PBE+D3(BJ) gives H₂TaSbS₆ (space group R3) a volume per atom of 18 Å^3/atom. DFT-PBE gives Ag₃Cu₃Sn₂ (space group Pm) (ε_[001] = -1%, uniaxial) a volume per atom of 17 Å^3/atom. SevenNet-0 (machine-learned potential) gives cubic strontium hafnate (ε_[110] = -1.6%, uniaxial) a volume per atom of 14 Å^3/atom. RPBE gives Na₃AgS₂ (space group Ibam) (-0.5% equibiaxial strain in (001)) a volume per atom of 25 Å^3/atom. Measurements on unstrained Na3AgS2 (Ibam) find a volume of 23.06 Å³/atom (diffraction). EAM (force field) predicts that hcp Co (space group P63/mmc) has a volume per atom of 11 Å^3/atom. Measurements on Co (P63/mmc) find a volume of 11.07 Å³/atom (diffraction). PET-MAD-S 1.6 (machine-learned potential) predicts that CuAu-I Ga₀.₅Al₀.₅As has a volume per atom of 23 Å^3/atom. DFT-PBE gives zinc-blende InSb (space group F-43m) a volume per atom of 36 Å^3/atom. As measured, it has a volume of 33.85 Å³/atom (diffraction). PBEsol+U+D3 gives delafossite AuAlO₂ (space group R3̄m) a volume per atom of 11 Å^3/atom. PET-MAD-S 1.6+D3(BJ) (machine-learned potential) predicts that Mg2GeSiN4 (space group Pc) (-1.6% uniaxial strain along [100]) has a volume per atom of 11 Å^3/atom. r²SCAN+D4 predicts that BiSbSTe₂ (space group R3m) has a volume per atom of 31 Å^3/atom. DFT-PBE gives Zn₄SbB₃O₁₀ (space group Cm) a volume per atom of 12 Å^3/atom. MACE-MPA-0 (machine-learned potential) predicts that Bi₂ScAlO₆ (space group P4/mmm) has a volume per atom of 12 Å^3/atom. PET-MAD-S 1.6 (machine-learned potential) predicts that B4NP2As (space group Amm2) (at 8 GPa) has a volume per atom of 10 Å^3/atom. DFT-PBE predicts that hafnium monosilicide (space group P6₃/mmc) has a volume per atom of 24 Å^3/atom. Experiment gives HfSi (Pnma) a volume of 16.97 Å³/atom (diffraction). PW91 predicts that ordered Sn₀.₂₅Ge₀.₅₆₂₅Si₀.₁₈₇₅ (space group P3m1) has a volume per atom of 26 Å^3/atom. PET-OMat-S (machine-learned potential) gives Co₂GeS₂Se (space group P2₁) (-1.2% equibiaxial strain in (010)) a volume per atom of 14 Å^3/atom. DFT (r2SCAN) predicts that Pd (space group Fm-3m) (at 1.5 GPa) has a volume per atom of 15 Å^3/atom. In the lab, Pd (Fm-3m) at ambient pressure shows a volume of 14.75 Å³/atom (diffraction). GFN1-xTB (tight binding) predicts that ordered Si₀.₅Ge₀.₅ (space group P3m1) (-0.75% equibiaxial strain in (0001)) has a volume per atom of 23 Å^3/atom. PBE+D3(BJ) gives ZnSeCl (space group P2₁/m) a volume per atom of 22 Å^3/atom. MACE-MPA-0 (machine-learned potential) predicts that CuZr (space group Cm) (-1.5% biaxial strain in the (010) plane) has a volume per atom of 18 Å^3/atom. PET-OMat-S (machine-learned potential) predicts that manganese disulfide (space group Pa3̄) has a volume per atom of 14 Å^3/atom. DFT-PBE gives TaRu (space group P4/mmm) (-1% equibiaxial strain in (110)) a volume per atom of 16 Å^3/atom. Experiment gives unstrained TaRu (P4/mmm) a volume of 15.96 Å³/atom (diffraction). MACE-MPA-0 (machine-learned potential) gives Ni₂Al₅ (space group I4/mmm) (ε_[110] = +2.4%, uniaxial) a volume per atom of 14 Å^3/atom. SevenNet-l3i5 (machine-learned potential) predicts that Ge2ZrSiO6 (space group P4/mmm) has a volume per atom of 12 Å^3/atom. PET-OMAD-S (machine-learned potential) gives In₆GaSb₇ (space group R3m) (-0.8% equibiaxial strain in (0001)) a volume per atom of 33 Å^3/atom. DFT (LDA) gives cubic hafnium(IV) nitride (space group I4̄3d) a volume per atom of 10 Å^3/atom. In the lab, it shows a volume of 10.75 Å³/atom (diffraction). CHGNet 0.3.0 (machine-learned potential) gives lithium zinc nitride (space group F4̄3m) (+0.8% equibiaxial strain in (110)) a volume per atom of 10 Å^3/atom. Experimentally, unstrained LiZnN (F-43m) has a volume of 9.67 Å³/atom (diffraction). DFT-PBEsol predicts that wurtzite AlP (space group P63mc) has a volume per atom of 20 Å^3/atom. MACE-MPA-0 (machine-learned potential) predicts that SnSrTi2O6 (space group Fm-3m) has a volume per atom of 12 Å^3/atom. PET-OMat-S (machine-learned potential) predicts that FePd₃Cu₃Al (space group P4̄m2) (+2.4% equibiaxial strain in (001)) has a volume per atom of 14 Å^3/atom. DFT-PBE gives BaSc₂ZrO₆ (space group R32) a volume per atom of 14 Å^3/atom. DFT-PBEsol gives In₅AlP₄As₂ (space group Cm) (+2% equibiaxial strain in (001)) a volume per atom of 26 Å^3/atom.